Formula, Symmetry, System, measured, Method, Remark, Result
ZrPtGe, #62, -, -, rVV10, doubtful: it includes the strain energy of another functional's geometry, E_f -0.89 eV/atom
La6RhSb2, #157, "Rh(i)[0] defect, 27-atom cell", -, HISS, -, electronic DOS in a window of about ±0.4 eV centered on the Fermi energy 0.817 states/eV per atom
Sc2TeS, #160, "S(Te)[0] defect, 28-atom cell", -, LDA, "doubtful: the average over energy may be far from the value at the Fermi level itself, and can even change the other way", electronic DOS in a window of about ±0.4 eV centered on the Fermi energy 0.427 states/eV per atom
Cs4RuO4, I4/m, -, -, WC, not the ground state, maximum site-projected spin moment 1.265 μB
Co2Ag2Cu, #160, -, -, PBEsol, -, electronic DOS in a window of about ±0.4 eV centered on the Fermi energy 0.957 states/eV per atom; degree of spin polarisation around EF -69.05 %; maximum site-projected spin moment 1.748 μB
BaCoSe2O8, #148, -, -, PBEsol+DMFT, -, max. long-lived d moment (PM state) 2.863 μB; largest instantaneous d-electron local moment 2.890 μB
Sc14Hf14Ir20Pd, #146, -, -, HSE06, -, electronic DOS in a window of about ±0.4 eV centered on the Fermi energy 0.258 states/eV per atom
tavorite LiCoSO4F, -, "V(Li)[0] defect, 32-atom cell, from the pure elements", -, PBEsol, -, formation energy E_f 3.34 eV
Pb3Hg3SeTe2S3, #8, -, -, PET-OMAD-S (machine-learned potential), -, E_f -0.21 eV/atom
A15 Nb3In, -, "Cu(Nb) defect, 1 in 24", -, PBEsol, -, substitution energy 0.32 eV
Co2Ni7PtPd2, #107, -, -, PET-OMat-S (machine-learned potential), -, Debye temperature (elastic) 405.4 K
Mg12PtIn3, P4/mmm, "neutral In interstitial, 32-atom cell, from the pure elements", -, r2SCAN+D3(BJ)+SOC, doubtful: it includes the strain energy of another functional's geometry, formation energy E_f 1.02 eV
HfZrGa2, #109, -, -, MACE-MPA-0 (machine-learned potential), -, E_f -0.59 eV/atom
Pt2Cu, #63, "(010) surface plane, 11.5 Å film", -, r2SCAN+SOC, -, electronic DOS in a window of about ±0.2 eV centered on the Fermi energy 1.076 states/eV per atom
CaIrO3-type MgSiO3, -, "Mn(Si) defect, 1 in 6", "undoped MgSiO3 (enstatite, Pbca): band gap = 8.8 eV (300 K, normal-incidence specular reflectance)", PBEsol, -, calculated widest DOS gap near the Fermi level EF 1.332 eV; calculated HOMO-LUMO energy gap ΔEHL 1.332 eV
PbTe2, #140, "(100) surface plane, 6.9 Å film", -, PBEsol, -, surface energy γ 0.31 J/m²
SrCuSb, #194, "(11-20) surface plane, 8.9 Å film", -, PBEsol, -, surface energy γ 0.88 J/m²
HoCu2In, #225, "(110) surface plane, 4.6 Å film", -, r2SCAN, -, maximum site-projected spin moment 3.577 μB
SiN2, #205, "Cl(N) defect, 1 in 16", -, AM05, doubtful: it includes the strain energy of another functional's geometry, substitution energy 6.76 eV
GeO2, #33, "(100) surface plane, 5.2 Å film", "bulk GeO2 (rutile, P42/mnm): band gap = 4.68 eV (10 K, optical absorption)", PBEsol, -, calculated electronic band gap 3.46 eV
1T-VTe2, #164, "Ta(V) defect, 1 in 9", -, r2SCAN+D3(BJ), -, unit cell dimension a 3.723 Å; lattice parameter c 6.472 Å; mean dopant–neighbour distance over the 6 closest atoms 2.768 Å; volume change per atom 1.050 %
D019 Ti3In, P63/mmc, "V substituting for Ti, 1 in 18", -, HSE06, doubtful: it includes the strain energy of another functional's geometry, substitution energy 0.40 eV
Au3InSnBi, R3, "neutral Sn vacancy, 24-atom cell", -, PBEsol, -, electronic DOS in a window of about ±0.4 eV centered on the Fermi energy 0.398 states/eV per atom
Ba3CaRu2O9, P63/mmc, "neutral Ru interstitial, 30-atom cell, from the pure elements", -, HSE06, not the ground state, formation energy E_f 2.14 eV
MoSSe, -, "P(S) defect in a sheet, 1 in 12", -, HISS, doubtful, CBM depth below vacuum 5.63 eV
CaCu3SiGe3O12, R-3, -, -, PBEsol, -, net magnetization 0.15 μ_B/atom
Li2SrSe2, #164, "V(Sr)[0] defect, 30-atom cell", -, HSE06, doubtful, net μ_spin per cell 0.500 μB; maximum site-projected spin moment 0.057 μB
ZnPbF6, R-3, "Au substituting for Zn, 1 in 4", -, r2SCAN, -, unit cell dimension a 5.190 Å; lattice parameter c 14.66 Å; mean dopant–neighbour distance over the 6 closest atoms 2.204 Å; volume change per atom 3.088 %
ScTe4, #124, -, -, r2SCAN, -, volume per atom 32.4 Å3/atom
Th3P4-type Pa3As4, -, "V(As)[0] defect, 28-atom cell", -, r2SCAN, -, electronic DOS in a window of about ±0.4 eV centered on the Fermi energy 1.845 states/eV per atom
Zr2TiRe8Al, #156, -, -, MACE-MPA-0 (machine-learned potential), -, Debye temperature (elastic) 302.3 K
ZrIrRhIn, I-4m2, "neutral Ir vacancy, 32-atom cell, from the pure elements", -, HSE06, doubtful: it includes the strain energy of another functional's geometry, formation energy E_f 2.27 eV